DFT results

crystal & symmetry & system & method & remark & result & experimental value \\
\hline
AsF6NS2 & No. 12 & - & r²SCAN+D3(BJ) & doubtful & length of lattice vector b 6.327 Å & a = 9.554, b = 6.597, c = 5.302 Å (single crystal, 293 K, single-crystal X-ray diffraction, on the paper's own axes) \\
NiO2F2 & P-1 & +2.4% uniaxial strain along [010] & r²SCAN+rVV10 & - & length of lattice vector b 5.001 Å; lattice parameter c 5.274 Å; calculated density 3.928 g/cm3; average nearest-neighbor distance 1.606 Å; minimum distance from F to its nearest neighbors 1.825 Å; longest F–neighbour distance in the first coordination sphere 1.955 Å & - \\